When NbAl3 (Pm-3m) is calculated with PET-OMAD-S (machine-learned potential), the lowest q = 0 optical phonon frequency ν_opt (minus sign if imaginary) is 207.1 cm⁻¹.
We ran HISS on ZrSi2CGe2 (Imm2) (-3% biaxial strain in the (100) plane) (remark: doubtful) and found that its E(ε) − E(0) is 24.17 meV/atom.
When Ta₂SiGe (Cmmm) is calculated with DFT-PBEsol, the near-Fermi-level density of states (DOS, window half-width ≈ 0.2 eV) is 0.411 states/eV per atom, the Fermi-surface average of v_F is 7.506 10⁵ m/s, the Hill shear modulus is 82.41 GPa, the Young's modulus (Voigt–Reuss–Hill average) is 215.1 GPa, the ν (Hill average) is 0.305 and the isotropic aggregate V_P is 4.931 km s⁻¹.
When TaV₃Mo₄ (Pmmm) is calculated with r²SCAN+SOC, the volume per atom is 14.9 A^3/atom.
We ran DFT-r2SCAN on ZnIn₂SnO₆ (R3) (uniaxial strain ∥ [0001]: -1.2%) and found that its static relative permittivity is 13.1.
We ran DFT-PBEsol on wurtzite BP (uniaxial strain ∥ [112̄0]: +0.8%) and found that its volume per atom is 11.6 A^3/atom. When unstrained BP (F-43m) is measured, the volume is 11.68 Å³/atom (diffraction).
When GaSbSeTe₂ (C2/m) is calculated with HSE06+D3(BJ) (remark: doubtful: it relaxed to a cell whose proportions differ from the given one's by over 8%), the E_f is -0.27 eV atom⁻¹.
We ran DFT-PBEsol on Ca6Bi3IBr2 (C2/m) and found that its volume per atom is 32.6 A^3/atom.
When K₂LiSb (R3m) is calculated with DFT-r2SCAN, the density is 2.561 g cm⁻³, the mean nearest-neighbour distance is 3.263 Å, the lattice constant a is 5.225 Å and the ⟨d_NN⟩ (Sb site, 3-fold coordination) is 3.019 Å.
We ran DFT-r2SCAN on ZrSi₂C₃ (Imm2) and found that its volume per atom is 12.1 A^3/atom.
We ran EAM (force field) on TaMo₄ (I4/m) and found that its lowest q = 0 optical phonon frequency ν_opt (minus sign if imaginary) is 139.6 cm⁻¹.
When VRuNiAu (Pmmm) is calculated with DFT-r2SCAN (remark: doubtful), the calculated band gap is 0.00 eV.
When CaAuSi (P-6m2) (on the lattice of SrAuSi) is calculated with HSEsol, the calculated band gap is 0.00 eV.
When AuCrO₂ (R3̄m) is calculated with DFT-PBEsol (remark: not the ground state), the calculated band gap is 0.46 eV.
When Y₆C₃SeS₂ (C2/m) is calculated with SevenNet-l3i5 (machine-learned potential), the bulk elastic modulus is 104 GPa.
We ran DFT-PBEsol on GaAl4As5 (I-4m2) and found that its lowest q = 0 optical phonon frequency ν_opt (minus sign if imaginary) is 64.12 cm⁻¹, its average high-frequency dielectric constant is 10.22 and its directionally averaged long-wavelength refractive index is 3.197.
We ran DD-RSH-CAM on ScInS3 (P21/m) (+1.5% uniaxial strain along [010]) and found that its calculated smallest valence-to-conduction band gap at the same k-point is 3.409 eV.
We ran DFT-HSE06 on PtAg₃ (Pm3̄m) (remark: without LO-TO splitting) and found that its highest phonon wavenumber at q = 0 (without LO–TO splitting) is 173 cm⁻¹.
We ran LDA+SOC on Fr₂KYBr₆ (Fm3̄m) and found that its E_f is -2.10 eV atom⁻¹.
When CuAl2-type Ta₂Ni is calculated with PET-MAD-S 1.6 (machine-learned potential) (remark: without LO-TO splitting), the highest phonon wavenumber at q = 0 (without LO–TO splitting) is 321 cm⁻¹.
When cubic perovskite CaFeO₃ (Pm3̄m) is calculated with rVV10+U, the calculated band gap is 0.00 eV.
When Rb3SbSe4 (I-43m) is calculated with BEEF-vdW, the volume per atom is 38.7 A^3/atom.
When Au₃Cu₅ (Cmmm) (P = 6 GPa) is calculated with DFT-PBEsol, the volume per atom is 13.1 A^3/atom.
When InAl5GaP4Sb3 (Cm) is calculated with PET-OMat-S+D3(BJ) (machine-learned potential), the isotropic aggregate V_P is 5.268 km s⁻¹, the transverse elastic wave velocity in the polycrystal is 2.918 km s⁻¹ and the Debye temperature from elastic wave velocities is 334.5 K.